Calculated properties

When rhombohedral HfLaP₂ in R3̄m, no. 166 is calculated with AM05, the elastic Debye temperature is 356.1 K.
We ran GGA-PBEsol on tetragonal Ag₂LiPt₅ in I4/mmm, no. 139 (-3% biaxial strain in the (001) plane) and found that its density of states within about 0.2 eV of the Fermi level is 0.652 states/eV per atom, its energy relative to the unstrained cell is 25.75 meV/atom and its mean in-plane stress, positive in tension is -9.589 GPa.
We ran MACE-MPA-0 (machine-learned potential) on Lu2Fe2O3Se2 in I4/mmm and found that its volume is 16.1 Å³ per atom.
In the lab, unstrained NiMoO4 (C2/m) shows an ordered moment of 1.45 μB (for Ni, 1.5 K, neutron powder diffraction). We ran HISS on α-NiMoO4 in C2/m (+2.4% biaxial strain in the (001) plane) and found that its hole mass (harmonic mean over directions) is 1.302 m_e and its largest spin moment on one atom is 1.780 μB.
We ran r²SCAN on monoclinic Al₄CoNb₂ in Cm, no. 8 (spins alternating (010) planes) and found that its density of states within about 0.4 eV of the Fermi level is 0.409 states/eV per atom, its largest spin moment on one atom is 1.411 μB and its energy relative to the ferromagnetic start is -9.26 meV per Co atom.
When tetragonal ordered BaIn₂.₅Al₁.₅ in P4̄m2, no. 115 is calculated with LDA (remark: doubtful), the density of states within about 0.2 eV of the Fermi level is 0.310 states/eV per atom.
When tetragonal Al₄NPAs₂ in P4̄m2, no. 115 is calculated with TASK, the mean electron mass is 0.26 electron masses.
When tetragonal NbTiS in P4/nmm, no. 129 is calculated with HSE06+D3(BJ) (remark: doubtful: it includes the strain energy of another functional's geometry), the energy of formation is -1.11 eV per atom.